{"compound": "Na2Mg(CO3)2", "space_group": "R-3, #148", "method": "HSE06 hybrid DFT", "cell volume per atom [Å³/atom]": 10.5, "expt.": "volume = 10.54 Å³/atom (diffraction)"}
{"compound": "PbFCl-type zirconium oxysulfide", "system": "compare: structure", "method": "PBEsol against the same structure relaxed again", "E − E_ref (PBEsol, ref: lower-energy structure in the trial report) [meV/atom]": -21}